Crystal	Space group	Case	Theory	V/N [Å³ per atom]	measured
rock-salt SeSn	Fm3̄m, no. 225	-	r2SCAN meta-GGA	27.1	volume 27.27 Å³/atom (diffraction)
Ca3SeTe2	P-6m2	-	r2SCAN meta-GGA	30.7	-
Co₂NiPt	C2/m, no. 12	+2.4% biaxial strain in the (001) plane	MACE-MPA-0 (machine-learned potential)	12.7	-
B₃Co₄	C2/c, no. 15	at 10 GPa	CHGNet 0.3.0 (machine-learned potential)	8.0	-
MoRu₂	Fd3̄m, no. 227	-	GGA-PBE	15.0	-
Ge₂SSe₃Sn₂	R3̄m, no. 166	+2.4% biaxial strain in the (0001) plane	GGA-PBEsol	23.6	-
cubic BaO₃Zr	-	started as R3m	DFT-LDA	14.3	volume 14.73 Å³/atom (diffraction)
BiSbSeTe₂	R3m, no. 160	-1.2% uniaxial strain along [0001]	DFT-LDA	30.2	-